First-principles data

When TcZr3Y11NaO24 (P1, triclinic) is calculated with r2SCAN, the compression modulus is 135 GPa.
We ran r2SCAN+rVV10 on AlSiO6As (P2_12_12_1, orthorhombic) and found that its atomic volume is 15.2 A^3/atom.
We ran HSE06 on HgAg2SiS4 (I-4, tetragonal) and found that its calculated bandgap energy is 1.95 eV.
When Al2CaC2 (P-3m1, trigonal) is calculated with r2SCAN+rVV10, the formation energy from the elements is -0.37 eV atom⁻¹.
When Ti3Zr2Hg3Br10 (Cm, monoclinic) is calculated with HSE06, the calculated bandgap energy is 1.07 eV.
When Ti7MnO16 (Pmm2, orthorhombic) is calculated with HSE06, the calculated bandgap energy is 2.30 eV.
We ran r2SCAN on NbTiGdO6 (Pnc2, orthorhombic) and found that its mass per unit volume is 6.07 g/cc, its decomposition energy (negative if stable) is 8 meV/atom and its cohesive energy is 6.95 eV atom⁻¹.
We ran r2SCAN+U on MoFeO4 (P2/c, monoclinic) and found that its calculated direct band gap is 1.27 eV.
We ran r2SCAN on the (12-1) surface of Zr3O3N2 (P-1) and found that its surface formation energy is 1.06 J/m2.
We ran HSE06 on Ca2Mg3ZnAs2P2 (Pm) (carriers: holes) and found that its minimum effective mass of holes over all directions at the HSE06 level is 0.47 m₀, its HSE06 hole effective mass along the heaviest direction is 0.83 m₀, its assured hole density-of-states effective mass (HSE06) is 0.58 m₀, its hole Fermi surface complexity factor (HSE06) is 1.0, its assured HSE06 complexity factor for holes is 1.0 and its minimum same-k energy spacing between the topmost valence band and the next near the valence band maximum in HSE06 is 0.04 eV.
We ran an optimally tuned hybrid (PBE-based) on Ta2Zn4O9 (P-3c1, trigonal) and found that its SR exact-exchange weight from optimal tuning is 24.3 % and its ⟨r²⟩ − ⟨r⟩² of the Wannier function used for tuning is 1.08 Å².
We ran HSEsol on Be16Mg7Sb2Te23 (P1, triclinic) and found that its atomic volume is 25.4 A^3/atom.
We ran r2SCAN on the (2 2 1) surface plane of pyrite-type SiO2 and found that its surface formation energy is 0.65 J/m2. Experiment gives SiO2 (phase not stated) a mean surface energy of 0.3 J/m².
When the (2 1 0) surface plane of InMg2LiTe4 (Pmn2_1, orthorhombic) is calculated with r2SCAN+rVV10, the surface formation energy is 0.42 J/m2.
When the (1 1 1) surface plane of Mo3B2 (P4/mbm, tetragonal) is calculated with r2SCAN, the surface formation energy is 3.08 J/m2.
When CeSiO (Cmcm) is calculated with r2SCAN, the maximum on-site magnetic moment is 0.48 Bohr magnetons, the saturation magnetization is 0.00 T, the unsigned degree of spin polarisation at E_F is 0.00 % and the ferromagnetic stabilization energy relative to the lowest competing magnetic order is -9 meV per magnetic atom.
We ran a learned potential, on a structure that the potential relaxed and DFT didn't on ZrN2 (R-3m, rhombohedral) and found that its MLIP-relaxed volume (no DFT relaxation) is 11.79 A^3/atom, its MLIP formation energy (MLIP-relaxed structure, no DFT relaxation) is -0.681 eV atom⁻¹ and its ML-potential decomposition energy (negative if stable, structure relaxed by the potential and not by DFT) is 646 meV/atom.
When Ti15AuCa16O48 (P1, triclinic) is calculated with r2SCANh, the atomic volume is 11.3 A^3/atom.
We ran r2SCAN on Lu6WO12 (R-3) and found that its formation energy from the elements is -3.58 eV atom⁻¹.
We ran r2SCAN+U on NbScMn2O6 (R3, rhombohedral) and found that its maximum on-site magnetic moment is 4.19 Bohr magnetons, its saturation magnetization is 0.00 T and its ferromagnetic stabilization energy relative to the lowest competing magnetic order is -26 meV per magnetic atom.
We ran r2SCANh on Li12Hf5TiN12 (P1) and found that its magnetic moment per atom is 0.00 μB/atom.
When AlCdKP2 (P2/m, monoclinic) is calculated with r2SCAN, the compression modulus is 46 GPa.
When Ir16Si31 (I-43m, cubic) is calculated with r2SCAN, the atomic volume is 15.4 A^3/atom.
We ran the study of a defect (r2SCAN, against HSE06's band edges) on interstitial cobalt in Al2BeSiN4 (Pmn2_1, orthorhombic) and found that its formation energy of the defect with the Fermi level at mid-gap, under growth conditions that favour it is 5.51 eV and its Co_i formation energy (E_F at midgap, elemental Co reference) is 5.51 eV.
When the (1 0 1) surface plane of In7CuCo2 (I4/mmm, tetragonal) (slab: large) is calculated with RPBE (remark: relaxed again to a volume 8% larger than its try's), the DFT (RPBE) adsorption energy for H* is -0.15 eV, the ΔE_ads(CO) at the RPBE level is -1.93 eV and the RPBE adsorption energy difference ΔE_H − ΔE_CO is 1.78 eV.
We ran r2SCAN+U on VP2O7 (C2/c, monoclinic) and found that its atomic volume is 12.1 A^3/atom. In experiments on it, the volume is 12.21 Å³/atom (diffraction).
When IrLa3O7 (Cmcm, orthorhombic) is calculated with r2SCAN, the mass per unit volume is 7.50 g/cc, the decomposition energy (negative if stable) is -3 meV/atom and the cohesive energy is 6.39 eV atom⁻¹.
When NbMn2Co4Sn4 (P4/mmm) is calculated with r2SCAN, the mass per unit volume is 7.37 g/cc, the decomposition energy (negative if stable) is 261 meV/atom, the cohesive energy is 3.98 eV atom⁻¹ and the electronic density of states at the Fermi level N(E_F) is 0.50 per eV per atom.
When AlNaSi (P4/nmm, tetragonal) is calculated with r2SCAN+rVV10, the atomic volume is 20.4 A^3/atom. Measurements on it find a volume of 21.03 Å³/atom (diffraction).
When VNa3O4 (P-1, triclinic) is calculated with r2SCAN, the atomic volume is 13.2 A^3/atom.
When the (001) surface of AgCO2 (P21/c) is calculated with band alignment in G0W0 (on r2SCAN's bands) (remark: the crystal distorts in a learned potential), the quasiparticle ionisation energy (IE) from G_0W_0 is 7.24 eV and the one-shot GW electron affinity at the most stable facet is 2.84 eV.
When Al31CuAs31At (R3m, rhombohedral) is calculated with r2SCANh, the formation energy from the elements is -0.61 eV atom⁻¹.